Formula, Space group, Functional, Result, lab value
NbS (niobium monosulfide), P-6m2, PBEsol, volume per atom 15.2 Å3/atom, volume = 15.55 Å³/atom (diffraction)
AlSc2N3, P21/m, HSE06, calculated direct band gap 1.491 eV; hole effective mass (harmonic mean over directions) 0.416 m_e, -